DFT results

We ran PET-OMat-S (machine-learned potential) on an In$_{5}$N$_{3}$As$_{2}$(11-20) slab [No. 166] (6.9-Å-thick slab) and found that its surface energy γ is 0.4 J/m2.
When the (010) surface of Cu2O3 [Fdd2] (14.9 Å film) is calculated with HSE06 hybrid DFT, the surface energy γ is 1.3 J/m2.
When a free-standing 2D crystal of GaSF [No. 58] (2-layer) is calculated with rVV10, the CBM depth below vacuum is 5.4 eV.
We ran rev-vdW-DF2 on HfZr2Ti4N7 [R3m] (remark: doubtful: it includes the strain energy of another functional's geometry) and found that its ΔH$_{f}$ is -1.9 eV/atom.
We ran GGA-PBEsol on CaMn$_{4}$Ge$_{6}$ [No. 121] and found that its mean atomic volume is 16 Å³/atom.
We ran r2SCAN meta-GGA on the (100) surface of VMnGa [I4mm] (11.8 Å film) (remark: doubtful) and found that its work function φ is 3.8 eV.
When Y$_{6}$Cu$_{6}$TeSe$_{2}$ [No. 189] is calculated with r2SCAN meta-GGA, the D$_{calc}$ is 6.035 g/cm³, the mean NN distance is 2.732 Å, the a-axis length is 7.049 Å, the c-axis lattice parameter is 7.674 Å, the average distance between Te and its 6 nearest neighbours is 3.127 Å and the average distance between Se and its 6 nearest neighbours is 3.043 Å.
When the (001) surface of CsLiCu2Br4 [I222] (13.5 Å film) is calculated with HISS+SOC, the CBM depth below vacuum is 2.4 eV.
When a free-standing 2D crystal of CdAt$_{2}$ [No. 166] (layer count 1) is calculated with r²SCAN+D3(BJ), the cleaving energy is 0.2 J/m2.
When a neutral vacant Cu site (4-fold site) in La$_{2}$Cu$_{3}$Ga$_{4}$Al [No. 115] (supercell size: 30 atoms, reference: pure elements) is calculated with r2SCAN meta-GGA, the E$_{form}$ is 1.2 eV.
When a vanadium dopant on a Si site in Zn$_{2}$SiO$_{4}$-II (on 1 of 4 sublattice sites) is calculated with HSE06 hybrid DFT, the calculated energy separation between the highest filled and lowest empty states is 2.463 eV, the total spin magnetic moment of the cell is 1 μB and the highest spin magnetic moment among all atomic sites is 0.801 μB.
When a neutral Pd vacancy (next to 1 Se and 5 Te) in Pd2Te3Se [P21] (24-atom cell, from the pure elements) is calculated with rev-vdW-DF2 (remark: doubtful: it includes the strain energy of another functional's geometry), the E$_{form}$ is 0.9 eV.
When a BaCo$_{2}$B$_{2}$(100) slab [No. 139] (12.6-Å-thick slab) is calculated with HSE06 hybrid DFT, the calculated energy gap is 0.0 eV.
When Ca3Ni2Zn2Sb4 [P-3m1] is calculated with r2SCAN meta-GGA, the density of states within about 0.4 eV of the Fermi energy is 0.525 states/eV per atom.
We ran WC on hcp Co [No. 194] and found that its density of states within about 0.4 eV of the Fermi energy is 1.018 states/eV per atom, its electron spin polarization in an energy window around E$_{F}$ is -42.13 % and its highest spin magnetic moment among all atomic sites is 1.641 μB. Experimentally, it has an ordered moment of 1.71 μB (powder, for Co).
We ran HSE06 hybrid DFT on In substituting for Si (4-fold site) in Co3Si7 [Im-3m] (1 in 28) (remark: doubtful) and found that its substitution energy E$_{sub}$ is 0.9 eV.